DFT results

formula & symmetry & system & method & remark & calculated band gap [eV] & lab value \\
\hline
hexagonal TaP (tantalum phosphide) & P-6m2, no. 187 & - & PBE+rVV10L & - & 0.00 & TaP (I41md): band gap = 0 eV (metallic, no gap) \\
hexagonal S$_{2}$Te$_{2}$WZr & P-6m2, no. 187 & - & PBE+D3(BJ) & - & 0.00 & - \\
InAlAsBi & Pmm2 & - & r2SCAN0 & - & 0.39 & - \\
trigonal PtS$_{7}$SeSn$_{3}$ & P3m1, no. 156 & - & DFT (LDA) & - & 0.49 & - \\
CdIn4As4Te & R3m & - & PBE+D3(BJ) & - & 0.00 & - \\
NbCrN2 & P4/mmm & -3% uniaxial strain along [100] & DFT-PBEsol & - & 0.00 & - \\
orthorhombic Ge$_{2}$NbTi & Pmm2, no. 25 & - & RPBE & - & 0.00 & - \\
orthorhombic HfNb$_{3}$Si$_{4}$ & Pmmm, no. 47 & pressurized to 8 GPa & DFT-PBEsol & - & 0.00 & - \\
hexagonal SiO$_{2}$ (silica) & P6$_{2}$22, no. 180 & - & TPSS & - & 5.90 & SiO2 (phase not stated): band gap = 9.0 eV (indirect) \\
HfSnZr2O6Se2 & Fmm2 & - & DFT-r2SCAN & - & 1.72 & - \\
CuIn2O4 & Fd-3m & - & DFT-PBE & - & 0.00 & - \\
cubic K$_{2}$O$_{3}$Sn$_{2}$ & - & - & r2SCAN+D3(BJ) & - & 1.40 & - \\
SiAl2 & P-3m1 & on the lattice of GaAl2 & DFT-PBE & - & 0.00 & - \\
wurtzite ZnS & P63mc & - & AM05 & - & 2.27 & band gap = 3.91 eV (2H, 2 K, gap at Gamma) \\
tetragonal Ba$_{2}$O$_{6}$RuTi & P4/mmm, no. 123 & under biaxial strain of -1% in the (001) plane & DFT (LDA) & - & 0.00 & - \\
TiIrO4 & Pmmm & +2% uniaxial strain along [010], other dimensions held & DFT-PBE & - & 0.00 & - \\
monoclinic GeN$_{4}$Si$_{2}$ & Cc, no. 9 & - & HSE06@PBE & - & 4.73 & - \\
tetragonal Ba$_{4}$HfO$_{12}$Zr$_{3}$ & P4/mmm, no. 123 & - & PBE0 & - & 5.49 & - \\
Heusler AlCu$_{2}$Zr & Fm-3m, no. 225 & - & DFT-PBE & - & 0.00 & - \\
Nb$_{2}$SeTe$_{3}$ & - & freestanding sheet & DFT-r2SCAN & - & 0.00 & - \\
monoclinic SSeSn & Cm, no. 8 & - & HSE06@PBE & doubtful: the k-points may have missed a band edge, or a crossing of bands & 1.35 & SSeSn (alloy, P-3m1): band gap = 1.59 eV (nanostructure, diffuse reflectance) \\
orthorhombic O$_{6}$PbSrZr$_{2}$ & Pmm2, no. 25 & under biaxial strain of +0.8% in the (010) plane & DFT-HSE06 & - & 4.71 & - \\
Ca2FeMoBi4 & P-4m2 & - & MS2 & - & 0.00 & - \\
orthorhombic Ge$_{3}$Si$_{2}$Sn & Imm2, no. 44 & -3% axial strain in the [010] direction & HSE06@PBE & - & 0.73 & - \\
monoclinic FeNaO$_{6}$Sn$_{2}$ & C2/c, no. 15 & opposite spins on successive (001) layers & DFT-HSE06 & - & 3.51 & - \\
monoclinic InN$_{3}$ScY & C2/m, no. 12 & pressurized to 16 GPa & DFT-HSE06 & - & 2.12 & - \\
orthorhombic MgPbSSe & Pmm2, no. 25 & - & DFT-PBE & - & 0.39 & - \\
rhombohedral C$_{5}$NbTa$_{2}$Ti$_{2}$ & R3m, no. 160 & pressurized to 3 GPa & optB88-vdW & - & 0.00 & - \\
Cu4Al3 & C2/m & -2% biaxial strain in the (001) plane & DFT-r2SCAN & - & 0.00 & unstrained Cu4Al3 (monoclinic): band gap = 0 eV (metallic, no gap) \\
hexagonal ReTe$_{4}$Ti & P-6m2, no. 187 & pressurized to 4 GPa & DFT (LDA) & - & 0.00 & - \\
monoclinic AlGaInP$_{3}$ & Cm, no. 8 & - & DFT-PBE & - & 1.47 & - \\
rock-salt zinc oxide & - & under biaxial strain of +1% in the (001) plane & GW (G₀W₀@PBE) & - & 2.02 & unstrained ZnO (P63mc): band gap = 3.2 eV (bulk) \\